Calculated properties

At the r²SCANh level, chalcopyrite zinc tin antimonide shows a volume of 31 Å³/atom.
According to r2SCAN, dolomite calcium magnesium carbonate has a volume of 11 Å³/atom. As measured, CaMg(CO3)2 (R-3) has a volume of 10.69 Å³/atom (diffraction).